{"compound": "InB₃Sb₄", "space_group": "P4̄3m, #215", "method": "vdW-DF-cx", "remark": "doubtful", "modulus of rigidity (Hill average) [GPa]": 41.07, "polycrystalline Young's modulus (Hill) [GPa]": 104.8, "stiffness matrix element C11 [GPa]": 122.5, "stiffness matrix element C12 [GPa]": 55.60, "stiffness matrix element C44 [GPa]": 47.12, "νH": 0.276}
{"compound": "ordered Ta₀.₅Nb₀.₅C", "space_group": "C2/m, #12", "system": "with the lattice vectors of TaNbN₂", "method": "DFT-PBE", "mean nearest-neighbour (NN) spacing [Å]": 2.200, "average C-site bond length (6 nearest neighbors) [Å]": 2.216}
{"compound": "lead scandium tantalate", "space_group": "Amm2, #38", "method": "SevenNet-l3i5+D3(BJ) (machine-learned potential)", "incompressibility [GPa]": 114}
{"compound": "Sn₂ZrTiO₆", "space_group": "Pmm2, #25", "method": "DFT-HSE06", "calculated band gap [eV]": 2.80}
{"compound": "aluminum nitride", "system": "freestanding sheet", "method": "DFT-PBE", "calculated min. direct gap [eV]": 3.618}
{"compound": "alpha-tantalum hemicarbide", "system": "at 20 gigapascals", "method": "DFT (LDA)", "average DOS within approximately ±0.2 eV of the Fermi level [states/eV per atom]": 0.240}
{"compound": "trigonal cesium antimony bromide", "method": "PET-OMat-S (machine-learned potential)", "formation energy from the elements [eV atom⁻¹]": -1.35}
{"compound": "FeCo₇", "space_group": "Cmm2, #35", "system": "+1% [010] uniaxial strain", "method": "DFT-PBE", "net magnetic moment μ [Bohr magnetons per atom]": 1.71}
{"compound": "cubic potassium borohydride", "space_group": "F4̄3m, #216", "system": "uniaxial ε_[110] = +2%, ε⊥ = 0", "method": "DFT-PBE", "static dielectric constant κ": 5.6}
{"compound": "ZnAl2S4", "space_group": "Fd-3m", "method": "GLLB-SC", "conduction-band effective mass [m₀]": 0.28}
{"compound": "CdZnTe2", "space_group": "Pmn21", "system": "+1% biaxial strain in the (001) plane", "method": "HSE06@PBE", "calculated min. direct gap [eV]": 1.592}
{"compound": "ordered AlP₀.₅As₀.₅", "space_group": "Pmn2₁, #31", "method": "PET-OMat-S (machine-learned potential)", "elastic Debye temperature θD [K]": 449.2}
{"compound": "NiZnO₂", "space_group": "Cm, #8", "method": "PET-OMat-S (machine-learned potential)", "remark": "not the ground state", "volume per atom [Å^3/atom]": 12.3}
{"compound": "Zn₂InGaO₅", "space_group": "P6₃/mmc, #194", "system": "biaxially strained by +3% in the (0001) plane", "method": "DFT-PBE", "strain perpendicular to the (0001) plane [%]": -2.711}
{"compound": "MgMnTe2", "space_group": "Cm", "method": "DFT-HSE06", "calculated band gap [eV]": 2.97}
{"compound": "bismuth chloride", "system": "freestanding sheet, +0.8% in-plane uniaxial strain perpendicular to the shortest lattice vector", "method": "revPBE", "CBM depth below vacuum [eV]": 4.29}
{"compound": "Au₆In₄SnBi", "space_group": "C2/m, #12", "system": "biaxially strained by -3.6% in the (010) plane", "method": "DFT-r2SCAN", "average DOS within approximately ±0.4 eV of the Fermi level [states/eV per atom]": 0.385}
{"compound": "Ta₃W₂Pt₅", "space_group": "P4/mmm, #123", "system": "biaxially strained by -2.25% in the (001) plane", "method": "PBE+rVV10L", "volume per atom [Å^3/atom]": 15.6}
{"compound": "titanium monoboride", "space_group": "Pnma, #62", "system": "sheared by +3.38% between the [001] and [010] axes", "method": "DFT-PBE", "calculated band gap [eV]": 0.00, "experimental value": "unstrained TiB (Pnma): band gap 0 eV (a metal, no gap)"}
{"compound": "cubic niobium carbide", "method": "DFT-r2SCAN", "remark": "without LO-TO splitting", "maximum zone-center phonon frequency (no LO-TO splitting) [cm⁻¹]": 511, "experimental value": "zone-centre TO phonon 17 THz (zone-centre optical mode, TO and LO not distinguished)"}
{"compound": "GaAlSb2", "space_group": "P3m1", "system": "+0.5% uniaxial strain along [1-100]", "method": "PET-OMat-S+D3(BJ) (machine-learned potential)", "remark": "without LO-TO splitting", "maximum zone-center phonon frequency (no LO-TO splitting) [cm⁻¹]": 318}
{"compound": "ZrVP", "space_group": "Pnma, #62", "system": "biaxially strained by -1% in the (100) plane", "method": "DFT-r2SCAN", "lattice parameter along the a axis [Å]": 6.658, "b [Å]": 3.480, "cell parameter along the c axis [Å]": 7.817, "ρ [g/cm^3]": 6.349, "mean nearest-neighbour (NN) spacing [Å]": 2.504, "min. V–1NN distance [Å]": 2.424, "experimental value": "ZrVP (Pnma): a = 6.602, b = 3.538, c = 7.908 Å (diffraction, on the paper's own axes)"}
{"compound": "ordered Mg₀.₂₅Cd₀.₇₅Se", "space_group": "Amm2, #38", "system": "+3% [100] uniaxial strain", "method": "DFT-PBE", "longest Cd–neighbour distance in the first coordination sphere [Å]": 2.699, "average strain perpendicular to the loading direction [%]": -1.055}
{"compound": "ordered Ga₀.₂₅Al₀.₇₅As", "space_group": "Amm2, #38", "system": "biaxially strained by -1.2% in the (100) plane", "method": "DFT-PBEsol", "remark": "without LO-TO splitting", "maximum zone-center phonon frequency (no LO-TO splitting) [cm⁻¹]": 381}